Calculated properties

* SbBr3 (R-3), no spin: r²SCAN+rVV10 calculated Eg (direct) 2.82 eV
* spinel magnesium chromite: r²SCAN+rVV10 maximum on-site magnetic moment 2.40 μ_B, net magnetization 0.00 T, energy advantage of parallel spin alignment over the best alternative arrangement -41 meV per magnetic atom; vs expt.: ordered moment = 2.2 μB (spinel, for Cr)
* LiMo3Se3Br (P-1), no spin: DFT (r2SCAN) modulus of rigidity (G) 30 GPa, Young's modulus (Y) 76 GPa
* CaGeSe2 (Pm): AFQMC on cohesion (against r²SCAN+rVV10) AFQMC correction to E_coh -0.23 eV per atom
* Ca2NiZn6 (R-3m): DFT (PBE) volume 17.9 A^3/atom
* K2TaTcN4 (P21): r²SCAN+rVV10 maximum spin polarization of the current over all directions 0.0 %, maximum altermagnetic spin splitting 0.00 eV, average altermagnetic spin splitting 0.000 eV, energy by which the lowest altermagnetic ordering is favored over its best non-AM competitor -1.7 meV per magnetic atom
* AuScO2 (R-3m): DFT (PBEsol) enthalpy of formation -2.26 eV per atom
* MgIr3Sn6 (I4/mmm): DFT (r2SCAN) enthalpy of formation -0.35 eV per atom
* BaAlSiH (P-3m1): DFT (r2SCAN) enthalpy of formation -0.53 eV per atom
* TiMnAs (Pnma): DFT (r2SCAN) enthalpy of formation -0.76 eV per atom
* CaS2O7 (P21): DFT (PBE) enthalpy of formation -1.78 eV per atom
* TlSbTeSe (P21/c): DFT (r2SCAN) calculated bandgap energy 1.00 eV